Calculated properties

* rhombohedral Ni$_{2}$InNbO$_{6}$ (space group R3): r2SCAN+U largest local moment 1.68 μ_B, μ$_{0M}$ 0.00 T, energy advantage of parallel spin alignment over the best alternative arrangement -18 meV per magnetic atom
* orthorhombic Mg$_{2}$VN$_{3}$ (space group Cmc2$_{1}$): DD-r2SCANH theoretical band gap E$_{g}$ 3.5 eV
* tetragonal ordered ZnTe$_{0.5}$Se$_{0.5}$ (space group I$\bar{4}$2d): a model fitted to full electron-phonon transport (PBEsol, on bands fitted to HSE06's, with spin-orbit coupling) p-type PF_max (averaged over directions, model fitted to full electron-phonon matrix elements) 11 μW/(cm K²)
* tetragonal NdGaSb$_{2}$ (space group I$\bar{4}$2d): r2SCAN+rVV10, with independent particles film extinction coefficient at 193 nm 2.35, film n at 193 nm 0.94
* ludwigite-type Ni$_{2}$AlO$_{2}$(BO$_{3}$): r2SCAN+U shear modulus μ 98 GPa, Young's modulus 253 GPa
* BaPo (space group Fm-3m): r²SCAN high-frequency dielectric constant ε$_{∞}$ (r2SCAN) 6.02
* hexagonal MoAs (space group P$\bar{6}$m2): r²SCAN average volume per atom 16 Å3/atom
* Ca2VO3 (space group P-3m1): r²SCAN net spin moment 0.0 Bohr magnetons per atom
* cubic NaAuSb (space group F$\bar{4}$3m): r²SCAN average volume per atom 24 Å3/atom
* orthorhombic EuEr$_{2}$S$_{4}$ (space group Pnma): r²SCAN ΔH$_{f}$ -2.5 eV/atom
* hexagonal Zr$_{6}$CuBi$_{2}$ (space group P$\bar{6}$2m): r²SCAN ΔH$_{f}$ -0.4 eV/atom
* hexagonal ScGaO$_{3}$ (space group P6$_{3}$cm): at 0 K, r2SCAN largest linear electro-optic coefficient at constant strain 1.41 pm/V, highest ratio of constant-strain n³r to relative permittivity along the field 0.76 pm/V, clamped Pockels figure of merit n³r maximised over direction 11.8 pm/V
* YInN2 (space group Pmma): r²SCAN net spin moment 0.0 Bohr magnetons per atom
* YMn2Si2 (space group No. 139): Meep, on r2SCAN contrast for dense lines and spaces on the mask 97.1 %, best focus (BF) difference between two pitches on the photomask 5.7 nm
* orthorhombic K$_{2}$AuP (space group Cmcm): HSE average volume per atom 29 Å3/atom; vs experiment: volume 27.90 Å³/atom (diffraction)
* CuHg2GaS4 (space group I-4): r²SCAN thermal-conductivity-weighted median phonon mean free path at 300 K from r2SCAN BTE calculations 25.0 nm, proportion of heat-carrying phonon scattering due to four-phonon interactions in an r2SCAN BTE calculation at 300 K 37.3 %
* hexagonal Ni$_{3}$InSn$_{2}$ (space group P6/mmm), (20$\bar{2}$1) surface plane, no spin: r²SCAN surface formation energy 1.2 J/m^2
* hexagonal Zr$_{5}$Sb$_{3}$O (space group P6$_{3}$/mcm): r²SCAN net spin moment 0.0 Bohr magnetons per atom
* Bi2Ti4O11 (space group C2/c): Boltzmann equation in the hybrid HSE06 proportion of lattice thermal conductivity due to interband phonon tunnelling at 300 K (Boltzmann transport, HSE06) 32.69 %, κ$_{L}$,max/κ$_{L}$,min at 300 K (HSE06, BTE) 1.39, HSE06 lattice thermal conductivity along the least conductive direction at 300 K 2.34 W/mK, HSE06-BTE average phonon linewidth normalized by frequency at 300 K 3.79 %, mean phonon thermal conductivity at 300 K from Boltzmann transport with the HSE06 hybrid functional 2.79 W/mK
* rhombohedral Cs$_{3}$Ag$_{3}$As$_{2}$ (space group R$\bar{3}$m): PBEsol, with the gap widened to HSE06's optical dielectric constant ε$_{∞}$ with the gap opened to match HSE06 6.5, static relative permittivity ε$_{r}$ with the bandgap opened to match HSE06 12.4
* rhombohedral MgIn$_{2}$N$_{2}$ (space group R$\bar{3}$m), gap: own, wavelength: 276, thickness: 500: r2SCAN+rVV10 with independent particles and r2SCAN+rVV10's gap spread in the absorption edge across light polarizations 0.35 eV, optical absorption coefficient α at 276 nm 95.67 per μm, theoretical maximum solar cell efficiency for a film 500 nm thick 17.6 %, ion-clamped dielectric constant within the independent-particle approximation (IPA) 9.34
* chalcopyrite MgSiAs$_{2}$: AMSET without the carriers' screening of phonons (r2SCAN's bands fitted to HSE06's, with spin-orbit coupling) μ$_{h}$ (AMSET, 600 K) 59 cm²/(V s), AMSET-calculated p-type power factor maximized over carrier concentration at 600 K 19.0 μW/(cm K²), p-type Seebeck coefficient S (10¹⁹ cm⁻³, 600 K, AMSET) 340 uV/K, dimensionless figure of merit at 600 K, optimized over hole concentration, for an assumed phonon thermal conductivity 0.56, AMSET hole mobility along the second-best axis at 600 K 49 cm²/(V s), 1/τ$_{POP}$ (holes, pure crystal, 600 K) 50.2 per ps
* tetragonal CaCu$_{6}$Ge$_{2}$ (space group P4/mmm): GGA-PBEsol shear modulus μ 44 GPa, Young's modulus 116 GPa
* orthorhombic Ca$_{3}$PdSi$_{3}$ (space group Cmcm), (021) surface plane: r²SCAN surface formation energy 0.8 J/m^2